Simulation summary

compound & symmetry & case & functional & remark & result & experiment \\
\hline
Cs₂F₆NiRb & C2/m & - & DFT (r2SCAN) & - & net spin moment 0.10 Bohr magnetons per atom & - \\
rock-salt AsSn & Fm3̄m & - & r²SCAN+rVV10 & doubtful & near-Fermi-level density of states (DOS, window half-width ≈ 0.2 eV) 0.315 states/eV per atom & - \\
w-BN & P63mc & +2.4% uniaxial strain along [1-100], other dimensions held & GW (G0W0 from PBEsol) & - & calculated bandgap 6.74 eV & unstrained BN (hexagonal, P63/mmc): band gap 6.5 eV (approximate) \\
ordered InTe₀.₅Se₀.₂₅S₀.₂₅ & P3m1 & - & PET-OMat-S+D3(BJ) (machine-learned potential) & - & E_form -0.38 eV per atom & - \\
C₃HfVW & P3̄m1 & - & optB88-vdW & - & near-Fermi-level density of states (DOS, window half-width ≈ 0.4 eV) 0.439 states/eV per atom & - \\
BaCaO₄Ti & I4mm & (100)-plane biaxial strain: -0.8% & DFT (PBEsol) & - & unit-cell edge length c 12.59 Å; crystal density 5.011 g/cm³; nearest-neighbor distance averaged over all atoms 2.109 Å; shortest Ba nearest-neighbour distance 2.482 Å; maximum first-shell bond length around barium 2.776 Å; lattice strain Δd/d0 of the (100) planes 0.536 % & - \\
Cl₂CoF₂Fe & Cmmm & - & MACE-MPA-0 (machine-learned potential) & without LO-TO splitting & highest phonon wavenumber at q = 0 (without LO–TO splitting) 375 cm⁻¹ & - \\
In2Ga5P7 & R3m & +4.5% uniaxial strain along [1-100] & DFT (PBEsol) & - & average volume per atom 22.1 Å³ per atom & - \\
BaPbTi2O6 & Fm-3m & - & hybrid DFT (HSE06) & - & calculated bandgap 3.09 eV & - \\
ordered Cs₀.₅Rb₀.₅MgCl₃ & P6̄m2 & (0001)-plane biaxial strain: -2% & DFT (PBE) & - & lattice strain Δd/d0 of the (0001) planes 0.326 % & - \\
ordered InP₀.₄As₀.₆ & Imm2 & (010)-plane biaxial strain: +0.75% & DFT (r2SCAN) & - & lattice constant a 4.295 Å; b 21.21 Å; unit-cell edge length c 6.065 Å; crystal density 5.173 g/cm³; nearest-neighbor distance averaged over all atoms 2.598 Å; shortest In nearest-neighbour distance 2.568 Å & - \\
O₂SnZn & P4mm & - & revTPSS & - & effective mass of electrons 0.43 m_e & - \\
C₂MoSi & P3m1 & uniaxially strained by +3% along [0001], zero transverse strain & DFT (PBEsol) & - & lowest optical phonon frequency at Γ (imaginary shown as negative) 155.0 cm⁻¹ & - \\
Ta3IrO8 & P2/m & - & DFT (PBE) & - & E_form -2.20 eV per atom & - \\
BiSb₅Tl₆ & P4̄m2 & -3% uniaxial deformation along [100] & DFT (PBE) & - & near-Fermi-level density of states (DOS, window half-width ≈ 0.4 eV) 0.226 states/eV per atom; strain energy 3.137 meV atom⁻¹; uniaxial normal stress (compression negative) -0.853 GPa & - \\
GaAlB2N4 & P3m1 & at 4 GPa & DFT (PBEsol) & - & near-Fermi-level density of states (DOS, window half-width ≈ 0.2 eV) 0.357 states/eV per atom & - \\
ordered InGa₀.₅Al₀.₅S₃ & P6̄m2 & - & PBEsol+D3(BJ) & - & calculated bandgap 0.26 eV & - \\
OSe₅Sr₂Zr₂ & Amm2 & - & DFT (PBE) & - & average volume per atom 27.3 Å³ per atom & - \\
B₄InP₅ & Cm & - & DFT (PBEsol) & - & avg. NN distance at the In site (4 neighbors) 2.435 Å & - \\
B2 AuY & Pm3̄m & - & DFT (PBE) & - & near-Fermi-level density of states (DOS, window half-width ≈ 0.2 eV) 0.594 states/eV per atom; average Fermi velocity 6.054 10⁵ m/s; Voigt–Reuss–Hill shear modulus 33.76 GPa; E_VRH 89.64 GPa; elastic constant C11 129.7 GPa; elastic constant C12 65.02 GPa & - \\
InAlBi2 & F-43m & - & MACE-MPA-0+D3(BJ) (machine-learned potential) & without LO-TO splitting & highest phonon wavenumber at q = 0 (without LO–TO splitting) 253 cm⁻¹ & - \\
TiO2 & P3221 & -1.6% biaxial strain in the (0001) plane & PET-OMAD-S (machine-learned potential) & - & average volume per atom 19.4 Å³ per atom & unstrained TiO2 (P42/mnm): volume 10.41 Å³/atom (diffraction) \\
F₆Rb₂Si & Fm3̄m & -0.5% uniaxial deformation along [111] & DFT (PBEsol) & - & lattice constant a 8.400 Å; crystal density 3.507 g/cm³; nearest-neighbor distance averaged over all atoms 1.989 Å; shortest Rb nearest-neighbour distance 2.990 Å; maximum first-shell bond length around rubidium 3.002 Å; mean transverse normal strain 0.135 % & unstrained F6Rb2Si (Fm-3m): density 3.332 g/cm³; unstrained F6Rb2Si (J1_1 (K2PtCl6 type), Fm-3m): a = 8.47 Å (diffraction) \\
In2Ga6Te3Se5 & P3m1 & - & SevenNet-0+D3(BJ) (machine-learned potential) & - & average volume per atom 27.9 Å³ per atom & - \\